Task: estimate the r2SCAN+U+rVV10 result for the (0001) surface of SrNi2(AsO4)2 (space group R-3).
Answer: electron affinity χ from a semilocal functional 2.10 eV and ionization potential (semilocal DFT) 5.79 eV

Q: What does r2SCAN+rVV10 give for the orthorhombic TaIrSi(111) surface (space group Pnma)?
A: The surface formation energy is 3.00 J/m^2.

Task: estimate the r2SCAN meta-GGA result for orthorhombic Pd₃As (space group Pnma).
Answer: heat of formation -0.35 eV atom⁻¹

Q: What does r2SCAN+rVV10 give for KInTe2 (space group I4/mcm)?
A: The average volume per atom is 33.9 A^3/atom.
As measured, it has a volume of 33.53 Å³/atom (diffraction).